Simulation summary

PBE+U gives CsLaV₂O₇ (No. 123) a volume per atom of 14 Å³/atom. PBE predicts that Zr₂CO (No. 166) has a volume per atom of 13 Å³/atom. WC gives ScInN2 (R-3m) (-0.75% biaxial strain in the (0001) plane) a volume per atom of 12 Å³/atom. PBEsol gives W5Co2MnNi2 (P4/mmm) a volume per atom of 13 Å³/atom. PBE gives NiCoIn (No. 194) a volume per atom of 14 Å³/atom. PET-OMat-S (machine-learned potential) predicts that ordered Mg₀.₂₅Zn₀.₇₅S (No. 156) (biaxially strained by +0.75% in the (0001) plane) has a volume per atom of 21 Å³/atom. MACE-MPA-0 (machine-learned potential) gives zinc blende aluminum nitride ([111] axis strained uniaxially by +2.4%) a volume per atom of 11 Å³/atom. Experimentally, unstrained AlN (P63mc) has a volume of 10.43 Å³/atom (diffraction). r2SCAN+D4 predicts that zinc-blende AlAs (F-43m) (-3% uniaxial strain along [111]) has a volume per atom of 22 Å³/atom. In the lab, unstrained AlAs (F-43m) shows a volume of 22.67 Å³/atom (diffraction). PBE+U predicts that CsTl₂VF₆ (No. 148) has a volume per atom of 23 Å³/atom. MACE-MPA-0 (machine-learned potential) gives Zn₂HfSnO₆ (No. 146) (biaxially strained by -0.8% in the (10-10) plane) a volume per atom of 12 Å³/atom. SevenNet-0+D3(BJ) (machine-learned potential) gives KNbO3 (Pm-3m) (-1.5% biaxial strain in the (110) plane) a volume per atom of 13 Å³/atom. In the lab, unstrained KNbO3 (P4mm) shows a volume of 12.98 Å³/atom (diffraction). SevenNet-0 (machine-learned potential) predicts that TaSi₂C₃ (No. 156) has a volume per atom of 12 Å³/atom.